Computed values

## W4Cr2CN [P-3m1]
PET-OMat-S (machine-learned potential) results
cell volume per atom: 12.8 A^3/atom

## AlBNP [P-6m2, No. 187], +2% biaxial strain in the (0001) plane
PBE+D3(BJ) results
strain perpendicular to the (0001) plane: -0.085 %

## Al2As6GaIn3 [P3m1, No. 156], on the lattice of In3GaAl2P6
DFT-PBEsol results
average nearest-neighbour interatomic distance: 2.433 Å
average distance from the As site to its 4 nearest neighbors: 2.458 Å

## CdCl2 [R-3m, No. 166], +3% shear strain between [1-100] and [0001]
HSE06@PBE results
calculated minimum direct band gap: 4.974 eV
experiment: unstrained CdCl2 (R-3m): band gap = 6.4 eV (single crystal, near-normal-incidence reflectance)

## HgZnSSe [R3m], -3.6% uniaxial strain along [0001], other dimensions held
Stillinger-Weber (force field) results
E_strain: 11.55 meV per atom
tension-positive uniaxial stress: -4.396 GPa

## CoIrRuW [Pmmm, No. 47]
MACE-MPA-0 (machine-learned potential) results
enthalpy of formation: -0.13 eV per atom

## Si4C3Ge [Cm], +2% uniaxial strain along [001]
PET-OMAD-S (machine-learned potential) results
cell volume per atom: 12.6 A^3/atom

## alpha-HO2Sc
DFT-PBE results
remark: doubtful
electron effective mass m*: 2.15 m_e

## As4Ge3 [I-43d, No. 220], +0.8% biaxial strain in the (001) plane
DFT (r2SCAN) results
E_strain: 0.376 meV per atom
average in-plane stress (tensile positive): 0.371 GPa

## Fe3Co3Si2 [R3m], +1% biaxial strain in the (0001) plane
WC results
density of states within about 0.2 eV of the Fermi energy: 0.530 states/eV per atom
spin polarization near E_F: -15.41 %
largest on-site spin moment: 2.640 μB

## Sn5Ge4C [R3m]
r2SCAN+SOC results
calculated energy gap: 0.00 eV

## CdPtSb3 [I4mm, No. 107]
PBE+D3(BJ) results
calculated energy gap: 0.00 eV

## ScIn2GaO6 [P-6m2]
PET-OMat-S (machine-learned potential) results
cell volume per atom: 12.6 A^3/atom

## ordered In0.75Al0.25N [Pm, No. 6], -0.75% uniaxial strain along [010]
DFT-PBE results
unit-cell parameter a: 5.610 Å
b-axis lattice constant: 3.418 Å
c-axis lattice parameter: 6.028 Å
crystal density: 6.140 g cm⁻³
average nearest-neighbour interatomic distance: 2.036 Å
minimum first-shell distance around In: 2.130 Å

## ordered MoS1.25Se0.25Te0.5 [P3m1, No. 156], at 2 GPa
DFT (LDA) results
remark: doubtful
density of states within about 0.4 eV of the Fermi energy: 0.102 states/eV per atom

## Cu2InO4Sc [P-3m1, No. 164]
DFT-PBE results
single-crystal elastic constant C33: 332.7 GPa
single-crystal elastic constant C44: 20.00 GPa
Poisson's ratio from the Hill-averaged bulk and shear moduli: 0.354
isotropic aggregate V_P: 5.853 km/s
transverse elastic wave velocity in the polycrystal: 2.782 km/s
Debye characteristic temperature from elastic data: 390.3 K